Simulation summary

r²SCAN+U+rVV10 run on monoclinic Cl9 Cs3 Cu1 Mn2 (#12) finished: computed smallest direct gap = 0.47 eV
HSE run on Ba2Ti4O9F2 (C2/m) finished: computed smallest direct gap = 4.27 eV, computed E_gap with SO coupling = 4.11 eV
HSE run on C14H14CdN2O5S2 (C2/c) finished: computed smallest direct gap = 4.16 eV, computed E_gap with SO coupling = 4.16 eV
HSE run on triclinic HgC12N6H8Br2 (#2) finished: computed smallest direct gap = 2.55 eV, computed E_gap with SO coupling = 2.51 eV, computed spin-orbit-corrected direct band-gap energy = 2.53 eV
GW (G0W0 from r²SCAN) run on tetragonal Mg1 N2 Sn1 (#122) finished: computed smallest direct gap = 2.40 eV, quasiparticle weight at the valence band maximum = 0.75, renormalisation factor Z at the conduction-band minimum = 0.80, computed E_gap with SO coupling = 2.40 eV, computed spin-orbit-corrected direct band-gap energy = 2.40 eV [experiment: Mg1 N2 Sn1 (alloy, Fm-3m): band gap 2.3 eV]
HSE run on CsLa(SeO4)2 (P-3) finished: computed smallest direct gap = 6.22 eV, computed E_gap with SO coupling = 6.20 eV
GW (G0W0 from r²SCAN) run on monoclinic Ca3 Hf2 N6 Zr1 (#12) finished: computed smallest direct gap = 2.37 eV, quasiparticle weight at the valence band maximum = 0.76, renormalisation factor Z at the conduction-band minimum = 0.80, computed E_gap with SO coupling = 1.54 eV, computed spin-orbit-corrected direct band-gap energy = 2.30 eV
HSE run on FrAtCl2 (R-3m) finished: computed smallest direct gap = 3.43 eV, computed E_gap with SO coupling = 2.64 eV, computed spin-orbit-corrected direct band-gap energy = 2.95 eV
HSE run on monoclinic C3H6N10O (#14) finished: computed smallest direct gap = 2.22 eV, computed E_gap with SO coupling = 2.14 eV
HSE run on triclinic C3H11ClNOP (#2) finished: computed smallest direct gap = 6.63 eV, computed E_gap with SO coupling = 6.58 eV
HSE run on tetragonal Ba3 F2 O5 Sc2 (#139) finished: computed smallest direct gap = 5.71 eV, computed E_gap with SO coupling = 5.47 eV
HSE run on tetragonal Cs1 K1 Na2 Te2 (#99) finished: computed smallest direct gap = 2.80 eV, computed E_gap with SO coupling = 2.47 eV, computed spin-orbit-corrected direct band-gap energy = 2.54 eV
HSE run on trigonal Ba1 Cu2 Se2 (#164) finished: computed smallest direct gap = 1.61 eV, computed E_gap with SO coupling = 1.57 eV [experiment: Ba1 Cu2 Se2 (Pnma): optical gap 1.8 eV (roughly, at room temperature, by optical transmission and diffuse reflectance, on a polycrystal)]
HSE run on monoclinic Pa1 Se4 Zr1 (#12) finished: computed smallest direct gap = 0.88 eV
HSE run on orthorhombic Be1 Br4 Na2 (#62) finished: computed smallest direct gap = 5.92 eV, computed E_gap with SO coupling = 5.85 eV
HSE run on monoclinic Ca2 O6 Ta1 V1 (#14) finished: computed smallest direct gap = 2.70 eV, computed E_gap with SO coupling = 2.59 eV